First-principles data

| Formula | Symmetry | System | Theory | Result | measured |
|---|---|---|---|---|---|
| AlGd2Ge2 | C2/c | - | r²SCAN | largest atomic moment 7.20 μB; magnetisation 1.60 T; size of the spin polarisation at Fermi level 15 %; lead of parallel spins over the best other order 17 meV per magnetic atom | - |
| Bi2Ra2Sr | P-3m1 | - | r²SCAN+rVV10 | formation energy -0.99 eV/atom | - |
| BaBr2 | P-3m1 | - | GGA-PBE | magnetic moment 0.00 μB/atom | - |
| Sr4Fe4O11 | C2/m | pH: 7 | a Pourbaix diagram (r²SCAN+U, with tabulated energies of ions and oxides) | driving force to decompose in water at pH 7 and 1.23 V 0.31 eV per atom; share of its atoms other than O and H that dissolve or leave as gas at pH 7 and 1.23 V 50 %; volume of the solids with oxygen that it turns into at pH 7 and 1.23 V, over its own 0.4 | - |
| Co2NiSiW2 | Cmcm | - | r²SCAN | formation energy -0.23 eV/atom | - |
| Rb2NaGdCl6 | P21/c | - | r²SCAN | density 3.11 g/cm³; energy above competing phases -1 meV/atom; cohesive energy 3.85 eV/atom | - |
| As2FeGe | I-42d | - | r²SCAN | density 5.21 g/cm³ | - |
| CaCl6Cs2Ni | P-6m2 | - | r²SCAN | largest atomic moment 1.61 μB; magnetisation 0.00 T; lead of parallel spins over the best other order -1 meV per magnetic atom | - |
| F5Fr2OTa | I4mm | - | r²SCAN+rVV10 | formation energy -3.32 eV/atom | - |
| CaNi2Si2 | I4/mmm | - | r²SCAN+rVV10 | formation energy -0.66 eV/atom | - |
| LaNTa8 | I4/mmm | - | r²SCAN | shear modulus 60 GPa; Young's modulus 163 GPa | - |
| CdGeLi2Se4 | I-42m | - | r²SCAN | magnetic moment 0.00 μB/atom | - |
| Ag2F3 | Pnma | - | r²SCAN | volume 14.6 Å³/atom | - |
| Fe2NaO4 | P2/m | - | r²SCAN+U | formation energy -1.55 eV/atom | - |
| NdPtSi | I4_1md | - | GGA-PBE | volume 21.5 Å³/atom | - |
| IIn | Fm-3m | - | r²SCAN | magnetic moment 0.00 μB/atom | - |
| ThCoAl2 | Cmcm | - | r²SCAN | density 7.75 g/cm³; energy above competing phases 32 meV/atom; cohesive energy 4.91 eV/atom; states at Fermi level 0.75 per eV per atom | - |
| CaF6FeLi | P312 | - | r²SCAN | density 3.25 g/cm³; energy above competing phases -8 meV/atom; cohesive energy 4.80 eV/atom | - |
| BFO | Pmn2_1 | - | r²SCAN | calculated band gap 9.84 eV | - |
| orthorhombic LaLuO3 | - | - | HSE | calculated band gap 6.37 eV | optical gap = 5.6 eV (perovskite) |
| NaO6W2 | Fm-3m | - | r²SCAN | volume 12.5 Å³/atom | - |
| Cr3Li4MnO8 | C2/m | - | r²SCAN+U | calculated least direct gap 1.46 eV | - |
| Ba3Cd2O3S2 | R3m | start: r²SCAN | GW (G0W0@r²SCAN) | calculated band gap 3.39 eV | - |
| NiOsU | Imma | - | r²SCAN | density 17.05 g/cm³; energy above competing phases -30 meV/atom; cohesive energy 6.34 eV/atom; states at Fermi level 1.18 per eV per atom | - |
| Li2MgGe | F-43m | - | r²SCAN | density 2.80 g/cm³; cohesive energy 2.56 eV/atom | - |
| C2KO6Yb | R-3 | - | GGA-PBEsol | PBEsol gap of the bands other than f, at the valence in the Hubbard-I limit 4.4 eV | - |
| K2O6PdPt3 | R-3m | - | r²SCAN+rVV10 | formation energy -0.86 eV/atom | - |
| ordered Se4I0.5Br0.5 | P1 | - | rev-vdW-DF2 | formation energy 0.00 eV/atom | - |
| AuLi2Sb | F-43m | - | r²SCAN | formation energy -0.58 eV/atom | - |
| BaCrHO2 | Ama2 | - | r²SCAN | density 5.76 g/cm³; cohesive energy 4.82 eV/atom | - |
| NbNi2ScSi2 | Pmn2_1 | - | r²SCAN | volume 13.9 Å³/atom | - |
| MgSc2O4 | Fd-3m | - | r²SCAN | calculated band gap 4.46 eV | - |